First-principles data

When LiLa2RuO6 (P21/c) is measured, the volume is 12.20 Å³/atom (diffraction). Within r2SCAN, double perovskite LiLa₂RuO₆ is found to have a volume per atom of 12 A^3/atom.

fergusonite lutetium niobate (-2% axial strain in the [010] direction) was studied in PBEsol, where its volume per atom equals 12 A^3/atom.

HfTaW2C4 (C2/m) (+1.6% biaxial strain in the (001) plane) was studied in r2SCAN, where its volume per atom equals 11 A^3/atom.

Within PBEsol, tetragonal intermetallic MnFe₂Pt (I4̄m2, No. 119) (remark: not the ground state) is found to have a volume per atom of 12 A^3/atom.

In experiments on unstrained TaSe2 (P63/mmc), the volume is 21.58 Å³/atom (diffraction). Within r2SCAN+D3(BJ), orthorhombic tantalum diselenide (TaSe₂) (Fmm2, No. 42) ((010) in-plane biaxial strain of -1%) is found to have a volume per atom of 22 A^3/atom.

Within r2SCAN, trigonal VPd₄Si₅ (vanadium palladium silicide) (P3m1, No. 156) is found to have a volume per atom of 16 A^3/atom.

rhombohedral IrPtGe₂Si₂ (R3̄m, No. 166) ((0001) in-plane biaxial strain of +1.2%) was studied in PBEsol, where its volume per atom equals 17 A^3/atom.

orthorhombic intermetallic PtAuPb₂ (Pmma, No. 51) was studied in PET-OMAD-S (machine-learned potential), where its volume per atom equals 23 A^3/atom.

hexagonal TmCuGe (thulium copper germanide) (P6₃mc, No. 186) (-1.2% axial strain in the [112̄0] direction) was studied in SevenNet-0 (machine-learned potential), where its volume per atom equals 18 A^3/atom.

Measurements on CrB (Cmcm) find a volume of 8.55 Å³/atom (diffraction). Within LDA, hexagonal chromium monoboride (CrB) (P6₃/mmc, No. 194) is found to have a volume per atom of 9 A^3/atom.

tetragonal CdInGaGeN₄ (I4̄, No. 82) (-3% axial strain in the [100] direction) was studied in MS0, where its volume per atom equals 13 A^3/atom.

monoclinic KLiCdO₂ (potassium lithium cadmium oxide) (C2/m, No. 12) was studied in r2SCAN, where its volume per atom equals 15 A^3/atom.

tetragonal KLiSn₄Cl₁₀ (potassium lithium tin chloride) (I422, No. 97) was studied in optB88-vdW, where its volume per atom equals 27 A^3/atom.

orthorhombic intermetallic CoAu₅In₂ (Pmm2, No. 25) was studied in MACE-MPA-0 (machine-learned potential), where its volume per atom equals 18 A^3/atom.

Within SevenNet-0 (machine-learned potential), Ag2CdZn3Ga2S8 (P1) is found to have a volume per atom of 22 A^3/atom.

tetragonal intermetallic Nb₈Au (I4/mmm, No. 139) ((001) in-plane biaxial strain of +2%) was studied in HSE06, where its volume per atom equals 18 A^3/atom.

Within N12, triclinic Sc₂InB₂N₅ (P1̄, No. 2) is found to have a volume per atom of 11 A^3/atom.

ZrTiSe3Te (Cm) (at 4.5 GPa) was studied in rev-vdW-DF2, where its volume per atom equals 22 A^3/atom.

Within SCAN, trigonal intermetallic RuIr (P3̄m1, No. 164) is found to have a volume per atom of 13 A^3/atom.

tetragonal Ba₂TaSnO₆ (barium tantalum tin oxide) (P4/mmm, No. 123) was studied in HSE06, where its volume per atom equals 14 A^3/atom.

Within r2SCAN, tetragonal intermetallic RhCd₃Cu₄ (I4/mmm, No. 139) is found to have a volume per atom of 15 A^3/atom.

Hf4Nb4Mo (I4/mmm) (+1.2% uniaxial strain along [100]) was studied in r2SCAN, where its volume per atom equals 19 A^3/atom.

Within PBEsol, hexagonal CsZnP (cesium zinc phosphide) (P6̄m2, No. 187) is found to have a volume per atom of 27 A^3/atom.

cubic La₃GeN (Pm3̄m, No. 221) was studied in PBEsol, where its volume per atom equals 24 A^3/atom.